DFT results

Cr₂FeTe₄(100) surface (C2/m), top layer half a layer of Cr, then 2 Te by r2SCAN → work function 5.30 eV
Au (Fm-3m), (111) surface, ending in Au over Au by r2SCAN → work function 5.21 eV [experiment: work function 5.31 eV ((111) face)]
rock-salt lanthanum monosulphide(110) surface, top layer half a layer of LaS, then LaS by r2SCAN+rVV10 → work function 2.00 eV [experiment: LaS (phase not stated): work function 3.73 eV (1500 K, thermionic emission)]
C15 Ir₂Tm(100) surface, top layer 2 Ir, then Tm by r2SCAN → work function 4.73 eV
Ba3NiIr2O9 (P63/mmc), (0001) surface, ending in half a plane of Ni over BaO3 by r2SCAN → work function 4.07 eV
ZnIr₄Sc₃(001) surface (P4/mmm), top layer Ir, then Sc by r2SCAN → work function 4.48 eV
CdHg₂(101) surface (I4/mmm), top layer Hg, then Hg by r2SCAN → work function 4.25 eV
GaCo₃(100) surface (Fm3̄m), top layer 2 Co, then CoGa by r2SCAN → work function 4.19 eV
HfCu2P2 (P-3m1), (0001) surface, ending in Cu over P by r2SCAN → work function 4.40 eV
InZnMg₂(001) surface (P4/mmm), top layer half a layer of In, then Mg by r2SCAN → work function 4.14 eV
gamma-manganese tetraphosphide(110) surface, top layer P, then P and MnP by r2SCAN → work function 5.09 eV
Zn₃Y₂Ge(001) surface (Fmmm), top layer 2 Y, then ZnGe by r2SCAN → work function 2.67 eV